Be2AsP7 (P1); GGA-PBEsol; atomic volume: 17.1 Å³/atom
Rb2CN2 (C2/m); MS0; electron effective mass: 0.60 m_e
Ta4W (#166); r²SCAN (remark: without LO-TO splitting); highest Γ-point phonon frequency: 175 cm⁻¹
YLuPAsO8 (#119); GGA-PBEsol; Debye temperature derived from elastic moduli: 484.3 K
TaAlIr3 (#63); GGA-PBEsol; Debye temperature derived from elastic moduli: 321.7 K
AlB5Sb5As (#6); HISS; calculated min. direct gap: 1.392 eV; reciprocal of the direction-averaged inverse hole effective mass: 0.228 m_e
Cu2ZnGeTe2Se2 (#1); SevenNet-l3i5 (machine-learned potential); transverse elastic wave velocity in the polycrystal: 1.852 km s⁻¹; Debye temperature derived from elastic moduli: 211.6 K
HfMo2VC4 (#123); TM; formation energy per atom: -0.33 eV atom⁻¹
Ni3InSn2 (#191); N12 (remark: doubtful); electronic DOS in a window of about ±0.2 eV centered on the Fermi energy: 0.320 states/eV per atom
CaBa2Br6 (R-3m); PBE0; calculated energy gap: 5.95 eV
La3As2S (Immm); HISS; atomic volume: 28.1 Å³/atom
MgCd2HgSe4 (Amm2); GGA-PBEsol; bulk modulus: 50 GPa
ordered Sr0.25Ca0.75Ge (#8), +1% axial strain in the [100] direction; r²SCAN (remark: without LO-TO splitting); highest Γ-point phonon frequency: 214 cm⁻¹
Mg2Ga2O5 (#160); r²SCAN; frequency of the lowest Γ-point optical mode (negative values denote imaginary frequencies): 70.37 cm⁻¹
HfCu3 (#221), cell parameters taken from VCu3; optB88-vdW; frequency of the lowest Γ-point optical mode (negative values denote imaginary frequencies): 83.83 cm⁻¹
NSe2 (Im-3); HSE06+D3(BJ); atomic volume: 21.9 Å³/atom
Ta4GaSi (I422); HISS; electronic DOS in a window of about ±0.2 eV centered on the Fermi energy: 0.377 states/eV per atom
Ti4TaV3Mn2 (#38), +2% axial strain in the [100] direction; HSE; atomic volume: 14.6 Å³/atom
lead(II) tungstate (#63); r²SCAN (remark: doubtful); electron effective mass: 0.64 m_e
rutile germanium oxide (#136), +1.6% axial strain in the [001] direction; evGW@r²SCAN; calculated energy gap: 4.63 eV; vs measured: unstrained GeO2 (rutile, P42/mnm): band gap = 4.6 eV
NaSr2LaSe4 (#10); DFT-LDA; atomic volume: 27.7 Å³/atom
ScPt5Si (#123); GGA-PBEsol; frequency of the lowest Γ-point optical mode (negative values denote imaginary frequencies): 83.22 cm⁻¹; phonon-limited basal-plane resistivity at room temperature: 10.03 uOhm cm; phonon-limited resistivity along the c axis at room temperature: 15.06 uOhm cm; electron-phonon interaction constant lambda: 0.185; electron mean free path (EMFP) at room temperature: 18.25 nm
magnesia (#225), -2% axial strain in the [001] direction; optPBE-vdW; atomic volume: 9.5 Å³/atom; vs measured: unstrained MgO (Fm-3m): volume = 9.34 Å³/atom (300 K, diffraction)
stannite Cu2CdSiTe4 (#121); HSE; atomic volume: 28.3 Å³/atom
CaHOF (R3m), +1.6% biaxial strain in the (0001) plane; SevenNet-l3i5 (machine-learned potential); E_strain: 2.585 meV atom⁻¹; mean in-plane stress σ∥ (positive = tensile): 1.824 GPa
KYPo2 (#194); GGA-PBEsol (remark: without LO-TO splitting); highest Γ-point phonon frequency: 171 cm⁻¹
SrCa2Ga2As4 (C2/m); PET-OMat-S (machine-learned potential); atomic volume: 27.2 Å³/atom
Pt3Al (#221); EAM (force field) (remark: without LO-TO splitting); highest Γ-point phonon frequency: 274 cm⁻¹
CoAgSn4 (#123), cell parameters taken from CoCuSn4; GGA-PBEsol (remark: without LO-TO splitting); highest Γ-point phonon frequency: 203 cm⁻¹
CdGa4As4Se (R3m); r²SCAN; atomic volume: 23.8 Å³/atom
Ba2Sb2O2Te3 (#12); GGA-PBEsol (remark: doubtful); electron effective mass: 0.23 m_e
LaCu2Al3 (#191); r²SCAN; bulk resistivity × MFP, c direction: 20.89 10⁻¹⁶ Ω m²